DFT results

| Crystal | Symmetry | Theory | Remark | Atomic volume [Å³/atom] | expt. |
|---|---|---|---|---|---|
| orthorhombic Au3In2Sb | Cmcm | DFT-PBEsol | - | 22.3 | - |
| trigonal LaIrSbO6 | P312 | MACE-MPA-0 (machine-learned potential) | - | 14.2 | - |
| trigonal Ti3TaIn2 | P-3m1 | DFT-PBEsol | - | 17.8 | - |
| monoclinic FrRbK2Br3Cl | Pm | hybrid DFT (HSE06) | - | 40.7 | - |
| CuAgZnSiSe2Te2 | C2 | BEEF-vdW | - | 26.8 | - |
| monoclinic YScAsTe | Cm | DFT-PBEsol | - | 24.0 | - |
| avogadrite (potassium fluoroborate) | - | hybrid DFT (HSE06) | - | 14.3 | volume 13.97 Å³/atom (diffraction) |
| Rb2CdF4 | I4/mmm | DFT (r2SCAN) | - | 19.3 | - |
| V3Mo4 | I4/mmm | DFT-PBEsol | - | 14.2 | - |
| rock-salt indium arsenide | - | DFT (r2SCAN) | - | 23.0 | InAs (F-43m): volume 27.79 Å³/atom (diffraction) |
| cubic Nb3Cr | Fm-3m | DFT-PBEsol | - | 15.9 | - |
| monoclinic Sr2Ag2ZrSe3S2 | C2/m | DFT (r2SCAN) | - | 24.4 | - |
| MgI2 | P3m1 | r2SCAN+D3(BJ) | - | 34.4 | MgI2 (P-3m1): volume 34.18 Å³/atom (150 K, diffraction) |
| rhombohedral Tl2O6BrCl | R3m | BEEF-vdW | - | 20.6 | - |
| monoclinic K2PtSe2 | C2/m | PET-OMAD-S (machine-learned potential) | - | 26.4 | - |
| CoPd | P-6m2 | PET-OMat-S (machine-learned potential) | - | 13.3 | - |
| monoclinic Mg2Hg2SeS3 | Pm | PET-OMAD-S (machine-learned potential) | - | 24.7 | - |
| Pd7SnGe2 | I4/mmm | PET-MAD-S 1.6 (machine-learned potential) | - | 16.2 | - |
| monoclinic Pt4CuGa | C2/m | DFT-PBEsol | - | 14.2 | - |
| monoclinic SrPb2Te2Se | C2/m | HISS | - | 33.5 | - |
| hexagonal LaAuAs | P6_3/mmc | SevenNet-l3i5 (machine-learned potential) | doubtful: it relaxed to a cell whose proportions differ from the given one's by over 8% | 24.0 | - |
| CoNi5PdSb | I212121 | DFT-PBEsol | - | 12.1 | - |
| monoclinic Mg2CdSe3 | Cc | DFT (r2SCAN) | - | 27.0 | - |
| hexagonal La2Ni2AsP | P-6m2 | DFT (r2SCAN) | - | 19.8 | - |